DFT results

PET-MAD-S 1.6 (machine-learned potential) predicts that the MnP-type MoAs (001) surface (9.7 Å slab) has a surface energy of 1.99 J/m2. GGA-PBE gives monoclinic Sn2Mg2SiGeO10 (space group Cm, No. 8) a mean electron mass of 0.31 m_e. GGA-PBEsol predicts that Hf substituting for Zr in C15 ZrV2 (space group Fd-3m) (12.5% Hf) has a lattice constant a of 7.252 Å, a mean distance from the doped site to its 16 nearest neighbours of 3.025 Å and a change in volume per atom of -0.177 %. WC gives a (100)-oriented film of TiGeSb (thickness ~7 Å, Lu replacing the outermost Sb atoms) a density of states within about 0.2 eV of the Fermi level of 0.821 states/eV per atom, a spin polarisation near the Fermi level of 15.77 % and a largest spin moment on one atom of 0.396 μB. GGA-PBE predicts that I substituting for Se (site 1 of 2) in Zn3SSe2 (space group P63mc) (25% I) has a lattice constant a of 4.007 Å, a lattice constant c of 20.89 Å, a mean distance from the doped site to its 4 nearest neighbours of 2.910 Å and a change in volume per atom of 7.760 %. GGA-PBEsol predicts that tetragonal TiSi3O8 (space group P-4, No. 81) has a density of 2.069 g/cm³, a mean distance to the nearest neighbour of 1.638 Å, a lattice constant a of 5.213 Å, a lattice constant c of 7.682 Å, a mean distance from Si to its 4 nearest neighbours of 1.625 Å and a mean distance from Ti to its 4 nearest neighbours of 1.794 Å. GGA-PBEsol predicts that Li substituting for Fe in bcc Fe (space group Im-3m) (12.5% Li) (remark: doubtful: the average over energy may be far from the value at the Fermi level itself, and can even change the other way) has a density of states within about 0.4 eV of the Fermi level of 0.853 states/eV per atom and a spin polarisation near the Fermi level of 9.71 %. GGA-PBEsol predicts that the point defect Ca_La in cubic LaB6 (space group Pm-3m, No. 221) (1-in-4 replacement) (remark: doubtful) has a substitution energy of 1.15 eV. PET-OMat-S (machine-learned potential) predicts that tetragonal CoMnLa2Si2 (space group P-4m2, No. 115) has a volume of 20.5 Å³/atom. GGA-PBE gives the tetragonal ordered Ga0.4Al0.6As (100) surface (space group I-4m2, No. 119) (6.1 Å slab) an ionization energy of 5.22 eV. DFT-LDA gives the hexagonal Gd2O3 (0001) surface (space group P-3m1, No. 164) (5.8 Å slab) an ionization energy of 6.07 eV. GGA-PBEsol gives the orthorhombic Ir2TaZrSi2 (100) surface (space group Pmn21, No. 31) (3.9 Å slab) a surface energy of 2.59 J/m2. GGA-PBEsol predicts that the point defect Ag_Pt (site 3 of 4) in monoclinic ordered PtGe0.25Si0.75 (space group Pm, No. 6) (1-in-16 replacement) has a density of states within about 0.4 eV of the Fermi level of 0.273 states/eV per atom. PW91 gives Pb substituting for Ba in Ba2ZrTiO6 (space group Fm-3m) (1 in 8) a calculated widest gap near the Fermi level of 2.288 eV and a calculated gap between filled and empty levels of 2.288 eV. When undoped Ba2ZrTiO6 (alloy, Pm-3m) is measured, the band gap is 3.3 eV (diffuse reflectance). r2SCAN+rVV10 predicts that a sheet of 1T-HfSe2 (space group P-3m1) (1 layer) has an electron affinity of 4.98 eV. PBE+D3 predicts that the orthorhombic GaLaO3 (001) surface (5.5 Å slab) has an ionization energy of 5.36 eV.